{"formula": "rhombohedral cesium azide", "sg": "R-3m", "expt.": "CsN3 (I4/mcm): formation enthalpy -0.05095 eV/atom (298.15 K, National Bureau of Standards evaluation of thermochemical measurements)", "xc": "PBEsol+D3(BJ)", "E_form [eV/atom]": -0.3}
{"formula": "rhombohedral Ga2CO", "sg": "R-3m", "xc": "DFT-PBEsol", "E_form [eV/atom]": -0.4}